DFT results

PBEsol run on ScAl3O6 (space group R-3) finished: static εr = 12.3
AM05 run on RuFe₂Pd (space group P4/mmm, #123) (remark: doubtful: it includes the strain energy of another functional's geometry) finished: E_f = 0.18 eV atom⁻¹
LDA run on Cs₂ReCl₆ (space group Fm-3m, #225) finished: atomic volume = 26.3 A^3/atom; vs measured: volume 29.96 Å³/atom (diffraction)
LDA run on Si₅Ge₇ (space group C2, #5) finished: atomic volume = 18.8 A^3/atom
LDA run on ordered HgTe₀.₅S₀.₅ (space group R-3m, #166), on the lattice of In2TeS finished: calculated bandgap energy = 0.00 eV
LDA run on ordered Sn₀.₂₅Ge₀.₇₅ (space group P3m1, #156), +2.4% uniaxial strain along [0001] finished: atomic volume = 25.7 A^3/atom
HSE06 run on CaBi₂SnO₆ (space group R-3, #148), +1.5% biaxial strain in the (0001) plane, other dimensions held finished: calculated bandgap energy = 4.15 eV
PBEsol run on Hf₂VTiO₈ (space group P-4m2, #115) finished: highest spin moment of any atom = 1.033 μB
GW (G₀W₀@PBE) run on AlTaO₄ (space group P-4m2, #115) finished: calculated bandgap energy = 4.64 eV
PBE run on RuIr₂NbO₈ (space group Cmm2, #35) finished: E_f = -1.30 eV atom⁻¹
PBE run on CdZn₃S₂Te₂ (space group P-4m2, #115), +0.8% biaxial strain in the (001) plane finished: atomic volume = 26.1 A^3/atom
revPBE run on SnSi3 (space group P-4m2) (remark: without LO-TO splitting) finished: highest optical phonon frequency at Γ = 436 1/cm
PBE run on L10 NiAu, spins alternating (001) planes finished: total energy relative to the FM-initialised calculation = 0.52 meV per Ni atom
r2SCAN run on SnGeSeTe (space group Pmm2, #25), +1.5% biaxial strain in the (001) plane finished: calculated bandgap energy = 0.32 eV
PBE run on ordered InP₀.₈₇₅As₀.₁₂₅ (space group Cm, #8), -1% biaxial strain in the (010) plane finished: calculated direct gap Eg,dir = 0.337 eV
PBE run on SnF₂ (space group Fm-3m, #225) finished: ΔE relative to P41212 = 86.21 meV per atom
HSE06 run on HfGeSi2O8 (space group Pmmm) finished: calculated direct gap Eg,dir = 3.555 eV
PBE0@PBE run on GeSiO4 (space group I-4), -1% uniaxial strain along [100] finished: calculated bandgap energy = 7.31 eV
WC run on Sr₂TiFeO₆ (space group Fm-3m, #225) (remark: doubtful) finished: density of states N(E) averaged over approximately EF ± 0.2 eV = 0.341 states/eV per atom, spin polarisation near the Fermi level = -98.81 %, highest spin moment of any atom = 1.647 μB
PBEsol run on chalcopyrite CuGaTe2 (space group I-42d), on the lattice of CuAlTe2 finished: B0 = 56 GPa; vs measured: unstrained CuGaTe2 (chalcopyrite, I-42d): bulk modulus 44 GPa
GLLB-SC run on Y₂O₃ (space group P2₁/m, #11), +1.5% biaxial strain in the (010) plane finished: directionally averaged hole effective mass (harmonic mean) = 1.487 m_e
PBE+D3(BJ) run on LiAgSe (space group F-43m, #216), on the lattice of LiAgS finished: calculated direct gap Eg,dir = 0.409 eV
PET-OMat-S (machine-learned potential) run on HgMg₂Te₃ (space group P3m1, #156) (remark: without LO-TO splitting) finished: highest optical phonon frequency at Γ = 258 1/cm
PBEsol run on Zn₂SnGeO₆ (space group R3, #146), +1.6% biaxial strain in the (0001) plane, other dimensions held finished: calculated direct gap Eg,dir = 1.147 eV